With PBE, we obtain for a (100) slab of NiPtGeSi (#31) (thickness t = 3.6 Å) an electronic DOS in a window of about ±0.2 eV centered on the Fermi energy of 0.592 states/eV per atom. With r²SCAN, we obtain for the (001) surface of AgCu2Sn (Cmcm) (4.4 Å film) an electronic DOS in a window of about ±0.2 eV centered on the Fermi energy of 0.493 states/eV per atom. With PBEsol, we obtain for the (001) surface of fcc Ir (Fm-3m) (17.3 Å film) an electronic DOS in a window of about ±0.2 eV centered on the Fermi energy of 0.952 states/eV per atom. Calculations on a (101) slab of anti-ThCr2Si2-type BiLa₂O₂ (thickness t = 11.6 Å) with r²SCAN yield an electronic DOS in a window of about ±0.2 eV centered on the Fermi energy of 0.116 states/eV per atom. With r²SCAN, we obtain for MnNaP (#129) an electronic DOS in a window of about ±0.2 eV centered on the Fermi energy of 0.611 states/eV per atom, a DOS spin polarization near EF of -18.02 % and a maximum local spin moment of 1.970 μ_B. In experiments on it, the ordered moment is 3.63 μB (for Mn, at 15 K, by neutron diffraction). Calculations on indium monobismuthide (#129) with PBE (remark: doubtful) yield an electronic DOS in a window of about ±0.2 eV centered on the Fermi energy of 0.292 states/eV per atom. Calculations on Zr₃CN₂ (#139) with PBE yield an electronic DOS in a window of about ±0.2 eV centered on the Fermi energy of 0.277 states/eV per atom, a Voigt–Reuss–Hill shear modulus of 164.3 GPa, a Hill-averaged Young's modulus of 401.4 GPa, an elastic tensor component C11 of 454.6 GPa, an elastic tensor component C12 of 166.1 GPa and an elastic tensor component C13 of 108.2 GPa. Calculations on the (100) surface of FeMoSi2 (P21) (9.3 Å film) with PBE yield an electronic DOS in a window of about ±0.2 eV centered on the Fermi energy of 0.797 states/eV per atom, a DOS spin polarization near EF of 2.37 % and a maximum local spin moment of 1.754 μ_B. Calculations on a (001) slab of PtZr (#63) (thickness t = 12.8 Å) with PW91 yield an electronic DOS in a window of about ±0.2 eV centered on the Fermi energy of 0.718 states/eV per atom. Calculations on molybdenum mononitride (#139) with PBE yield an electronic DOS in a window of about ±0.2 eV centered on the Fermi energy of 0.477 states/eV per atom and an average electron speed at the Fermi level of 4.643 10⁵ m/s. With LDA, we obtain for a two-dimensional structure of TiSeTe (#156) (1-layer) an electronic DOS in a window of about ±0.2 eV centered on the Fermi energy of 0.460 states/eV per atom. With PBEsol, we obtain for the (11-20) surface of ZrWC2 (P-6m2) (6.1 Å film) (remark: doubtful) an electronic DOS in a window of about ±0.2 eV centered on the Fermi energy of 0.381 states/eV per atom. Calculations on a (101) slab of NiRu (#123) (thickness t = 6.4 Å) with BLYP yield an electronic DOS in a window of about ±0.2 eV centered on the Fermi energy of 1.540 states/eV per atom. Calculations on a (110) slab of GaMn (≈9-Å-thick layer, film plane {100} in the underlying cubic frame, outermost Ga exchanged for Pt) with WC yield an electronic DOS in a window of about ±0.2 eV centered on the Fermi energy of 0.647 states/eV per atom, a DOS spin polarization near EF of -21.85 % and a maximum local spin moment of 3.488 μ_B. With PBE, we obtain for a (100) film of FeCoNi (about 12 Å thick ({0001} on the underlying hexagonal axes)) an electronic DOS in a window of about ±0.2 eV centered on the Fermi energy of 1.198 states/eV per atom, a DOS spin polarization near EF of -22.40 % and a maximum local spin moment of 2.111 μ_B. Calculations on a (001) slab of elemental iron (#225) (thickness t = 8.5 Å) with PBEsol (remark: doubtful) yield an electronic DOS in a window of about ±0.2 eV centered on the Fermi energy of 2.219 states/eV per atom. Calculations on a (112̄0) slab of ordered W₀.₅Mo₀.₅N (#156) (thickness t = 7.0 Å) with LDA yield an electronic DOS in a window of about ±0.2 eV centered on the Fermi energy of 0.566 states/eV per atom. With PW91, we obtain for W (Im-3m) an electronic DOS in a window of about ±0.2 eV centered on the Fermi energy of 0.457 states/eV per atom and an average electron speed at the Fermi level of 8.292 10⁵ m/s. Calculations on ordered PtGe₀.₅Si₀.₅ (#31) with AM05 yield an electronic DOS in a window of about ±0.2 eV centered on the Fermi energy of 0.248 states/eV per atom. With r²SCAN, we obtain for Hf₂CN (#123) an electronic DOS in a window of about ±0.2 eV centered on the Fermi energy of 0.208 states/eV per atom and an average electron speed at the Fermi level of 9.525 10⁵ m/s. With revPBE+D3(BJ), we obtain for the (001) surface of rock-salt LuBi (Fm-3m) (15.6 Å film) an electronic DOS in a window of about ±0.2 eV centered on the Fermi energy of 0.125 states/eV per atom. With PW91, we obtain for Al₅Cu (#10) an electronic DOS in a window of about ±0.2 eV centered on the Fermi energy of 0.387 states/eV per atom. Calculations on AuLuGe (#186) with PBE (remark: doubtful) yield an electronic DOS in a window of about ±0.2 eV centered on the Fermi energy of 0.126 states/eV per atom. Calculations on a (010) slab of ordered W₀.₂₅Mo₀.₇₅ (#65) (thickness t = 8.9 Å) with PBE (remark: doubtful) yield an electronic DOS in a window of about ±0.2 eV centered on the Fermi energy of 0.984 states/eV per atom. With rSCAN, we obtain for a (111) slab of ordered Mg₀.₇₅Cd₀.₂₅ (about 8 Å thick, with bismuth in place of the outermost cadmium) (remark: doubtful) an electronic DOS in a window of about ±0.2 eV centered on the Fermi energy of 0.315 states/eV per atom. With MS2, we obtain for Ga₂Li₃ (#166) an electronic DOS in a window of about ±0.2 eV centered on the Fermi energy of 0.181 states/eV per atom. Calculations on a (110) slab of fluorite-type nickel disilicide (thickness t = 3.8 Å) with PBE (remark: doubtful) yield an electronic DOS in a window of about ±0.2 eV centered on the Fermi energy of 0.298 states/eV per atom. With PBE, we obtain for the (10-11) surface of Os (P63/mmc) (12.5 Å film) an electronic DOS in a window of about ±0.2 eV centered on the Fermi energy of 0.851 states/eV per atom. With PBE, we obtain for HfTiSi (Cmcm) an electronic DOS in a window of about ±0.2 eV centered on the Fermi energy of 1.228 states/eV per atom. With BLYP, we obtain for a (0001) slab of metallic silver (about 12 Å thick, with gold in place of the outermost silver) an electronic DOS in a window of about ±0.2 eV centered on the Fermi energy of 0.271 states/eV per atom. With PBEsol, we obtain for a (110) slab of AuHf₂ (#139) (thickness t = 9.1 Å) an electronic DOS in a window of about ±0.2 eV centered on the Fermi energy of 1.320 states/eV per atom. Calculations on the (110) surface of RuNiCu (I4mm) (9.1 Å film) with PBEsol yield an electronic DOS in a window of about ±0.2 eV centered on the Fermi energy of 1.469 states/eV per atom.